Calculated properties

## scheelite-type PbWO4 in I41/a, (001) surface, 6.1 Å film
HSE06@PBE results
E_vac − E_VBM: 8.3 eV

## (11-20)-oriented TiSiC2 surface in R3m, 8.0 Å slab
DFT (PBE) results
E_vac − E_VBM: 4.2 eV

## (110)-oriented cubic BP surface, 9.6 Å slab
LAK results
E_vac − E_VBM: 5.9 eV

## (010)-oriented monoclinic ZrO2 surface, 10.5 Å slab
DFT (PBE) results
E_vac − E_VBM: 3.7 eV

## MoSSe in Cm, two-dimensional structure, 1L
DFT (LDA) results
remark: doubtful
E_vac − E_VBM: 5.7 eV

## Ge2SSe in Pmc21, sheet, 3 layers
rVV10 results
remark: doubtful
E_vac − E_VBM: 4.7 eV
measured: Ge2SSe (alloy, Pnma): ionisation energy = 5.6 eV (XPS)

## Zn5S3Se2 in C2, (100) surface, 4.3 Å film
DFT (LDA) results
E_vac − E_VBM: 6.1 eV

## MgCd2C3N6 in C2/m, (010) surface, 5.2 Å film
HSE06@PBE results
E_vac − E_VBM: 5.8 eV

## ZrTiO4 in P2/c, (001) surface, 7.6 Å film
PBE+U results
E_vac − E_VBM: 5.9 eV

## (111)-oriented fluorite-type SrCl2 surface, 16.0 Å slab
DFT (PBEsol) results
E_vac − E_VBM: 7.2 eV

## TiO2(B) in C2/m, (100) facet, 5.8 Å slab
hybrid DFT (HSE06) results
E_vac − E_VBM: 9.1 eV
measured: TiO2 (anatase, I41/amd): ionisation energy = 7.3 eV (valence band maximum relative to vacuum)

## ordered Hf0.5Ti0.5NCl in P2_1/m, two-dimensional structure, 1L
PBE+D3(BJ) results
E_vac − E_VBM: 6.3 eV

## (11-20)-oriented ordered Hg0.5Zn0.5Te surface in R3m, 6.6 Å slab
DFT (PBE) results
E_vac − E_VBM: 5.0 eV

## (110)-oriented ordered Sc0.8In0.2N surface in I4/mmm, 9.1 Å slab
DFT (PBE) results
E_vac − E_VBM: 3.8 eV

## BN, substitutional silicon impurity at the boron site (SiB) in a sheet, 11.1% Si-doped
HSEsol results
remark: doubtful
E_vac − E_VBM: 5.2 eV

## (100)-oriented TiBrCl surface in P4/nmm, 9.2 Å slab
DFT (PBE) results
E_vac − E_VBM: 3.6 eV

## ordered W0.25Mo0.75S2 in Pm, two-dimensional structure, 2 layers thick
DFT (PBE) results
remark: doubtful
E_vac − E_VBM: 5.2 eV

## (11-20)-oriented InGaAlAs3 surface in P3m1, 4.1 Å slab
DFT (LDA) results
E_vac − E_VBM: 5.5 eV

## (11-20)-oriented ordered CdS0.5Se0.5 surface in P3m1, 4.3 Å slab
DFT (PBEsol) results
E_vac − E_VBM: 6.0 eV

## (110)-oriented cubic ZnTe surface, 10.9 Å slab
DFT (PBE) results
E_vac − E_VBM: 5.2 eV
measured: ionisation energy = 5.76 eV ((110) face)

## SrCa2F6 in P-3m1, (10-10) surface, 13.6 Å film
DFT (PBEsol) results
E_vac − E_VBM: 7.1 eV

## (100)-oriented Sr2ZrSnO6 surface in P4/mbm, 8.7 Å slab
DFT (r2SCAN) results
E_vac − E_VBM: 6.2 eV

## (10-10)-oriented Li3Al2GaO6 surface in P31m, 9.3 Å slab
DFT (PBE) results
E_vac − E_VBM: 5.9 eV

## (11-20)-oriented ordered LiTa0.5Nb0.5O3 surface in R-3, 7.8 Å slab
WC results
remark: doubtful: the cell's symmetry or starting geometry may have kept it from a lower structure
E_vac − E_VBM: 6.9 eV

## Na2LiGaAs2 in Cmce, (110) surface, 9.2 Å film
PBE0@PBE results
E_vac − E_VBM: 4.8 eV

## MoSeTe in P-3m1, sheet, 3 layers
DFT (LDA) results
remark: doubtful
E_vac − E_VBM: 4.9 eV

## alpha-SnSe, two-dimensional structure, 2 layers thick
HSE06@PBE results
E_vac − E_VBM: 4.6 eV
measured: SnSe (orthorhombic (GeS-type, Pnma)): ionisation energy = 4.92 eV ((100) face, XPS secondary cut-off)

## Sn2SSe in Pmn21, (100) surface, 8.2 Å film
DFT (PBE) results
E_vac − E_VBM: 5.1 eV

## (100)-oriented Pb4SnSeTe4 surface in Imm2, 4.6 Å slab
DFT (PBE) results
E_vac − E_VBM: 4.5 eV

## Nb2O5, neutral niobium vacancy (VNb) (5-fold site) in a sheet, 28 atoms/cell
DFT (r2SCAN) results
remark: doubtful
E_vac − E_VBM: 9.2 eV

## (010)-oriented SiO2 surface in Cc, 8.7 Å slab
DFT (PBEsol) results
E_vac − E_VBM: 6.6 eV
measured: SiO2 (amorphous): ionisation energy = 9.4 eV

## (10-10)-oriented wurtzite AlN surface, 16.2 Å slab
revPBE+D3(BJ) results
E_vac − E_VBM: 5.5 eV
measured: AlN (P63mc): ionisation energy = 9.5 eV (air-exposed epitaxial film, unchanged after sputter and anneal, synchrotron ARUPS)